DFT results

orthorhombic CoO(OH) [Pmn2_1, no. 31] by the RPA on the volume (on r2SCAN's orbitals) => RPA equilibrium volume 6.98 A^3/atom; vs expt.: CoO(OH) (P63/mmc): volume = 7.77 Å³/atom (diffraction)
triclinic Y2TaS5 [P-1, no. 2] by r2SCAN+rVV10 => E_form -1.9 eV/atom